Calculated properties

Ni$_2$BaS$_2$ in I4/mmm by DFT-PBE => V/N 18.1 A^3/atom
La$_2$SbI$_2$ in P$\bar{3}$m1 by r2SCAN+D4 => V/N 40.0 A^3/atom
Cd$_3$CuRbS$_4$ in R3m by DFT (r2SCAN) => V/N 24.4 A^3/atom
Ir$_4$NiLa in Ima2 by DFT (r2SCAN) => V/N 17.0 A^3/atom
AcKS$_2$ in R$\bar{3}$m by hybrid DFT (HSE06) => V/N 31.2 A^3/atom
YCa$_2$SbO$_6$ in C2/m by r2SCANh => V/N 13.2 A^3/atom
AgF$_2$ in P4$_2$/mnm by DFT (r2SCAN) => V/N 14.6 A^3/atom [experimental value: AgF2 (Pbca): volume = 13.59 Å³/atom (diffraction)]
Pt$_2$CaB in P6$_2$22 by DFT (r2SCAN) => V/N 16.3 A^3/atom
WHfO$_5$ in Cmcm by DFT-PBE => V/N 19.9 A^3/atom
HgIBr in Pna21 by r2SCAN+rVV10 => V/N 36.7 A^3/atom
Li3TaO4 in C2/m by DFT (r2SCAN) => V/N 9.3 A^3/atom [experimental value: Li3TaO4 (C2/c): volume = 9.39 Å³/atom (diffraction)]
HfTaMo4 in F-43m by DFT-PBE => V/N 17.6 A^3/atom
Sr2LuSbO6 in C2/m by DFT (r2SCAN) => V/N 13.8 A^3/atom
BeLi$_2$O$_2$ in I$\bar{4}$2d by DFT (r2SCAN) => V/N 7.7 A^3/atom
AuGaCl4 in P-1 by rev-vdW-DF2 => V/N 27.9 A^3/atom
Ba2 Cd1 I1 Sc1 Te4 in #36 by DFT (r2SCAN) => V/N 36.1 A^3/atom